Q: What does PBE give for HfSiO4 (I41/amd)?
A: The volume is 11.0 Å³/atom.
In the lab, it shows a volume of 10.73 Å³/atom (diffraction).

Q: What does r²SCAN give for the (100) surface plane of Al2NiPt (I4/mmm) (slab thickness = 4.1 Å)?
A: The work function is 4.85 eV.

Q: What does RPBE give for nitrogen replacing oxygen (N_O) (site 2 of 2) in HfFe2ZnO6 (R3) (on 1 of 24 sublattice sites)?
A: The calculated widest gap near the Fermi level is 0.491 eV and the calculated gap between filled and empty levels is 0.491 eV.

Q: What does LDA give for the (11-20) surface plane of silver indium telluride (AgInTe2) (R3m) (slab thickness = 4.7 Å)?
A: The electron affinity is 4.11 eV.

Task: estimate the PBEsol+D3(BJ)-ATM result for coloradoite (mercury telluride).
Answer: volume 33.4 Å³/atom
Experiment gives it a volume of 34.01 Å³/atom (diffraction).

Q: What does LDA give for the (110) surface plane of CuPN2 (I-42d) (slab thickness = 9.3 Å)?
A: The surface energy is 1.96 J/m2.

Q: What does PBEsol give for the (11-20) surface plane of Cd2SeTe (P3m1) (slab thickness = 4.4 Å)?
A: The ionization energy is 5.72 eV.

Q: What does PBE+D3(BJ) give for a sheet of TiSbSe2Te2 (Pm) (2 layers) (remark: doubtful)?
A: The work function is 5.17 eV.

Task: estimate the AM05 result for the (110) surface plane of CuRuWTi (P4mm) (slab thickness = 6.6 Å) (remark: doubtful: it includes the strain energy of another functional's geometry).
Answer: surface energy 2.68 J/m2

Q: What does PBEsol give for gallium replacing silicon (Ga_Si) in nickel orthosilicate (Ni2SiO4) (Fd-3m) (on 1 of 4 sublattice sites) (remark: doubtful)?
A: The calculated gap between filled and empty levels is 0.000 eV.

Q: What does LDA give for an isolated sheet of BiI3-type ferric chloride (1L) (remark: not the ground state)?
A: The net moment is 1.21 μB/atom.

Q: What does r²SCAN give for the (001) surface plane of diamond cubic silicon (Fd-3m) (H-passivated thin film, t = 10.9 Å) (remark: doubtful: it includes the strain energy of another functional's geometry)?
A: The surface energy relative to the bulk and H2 molecules is 0.524 J/m².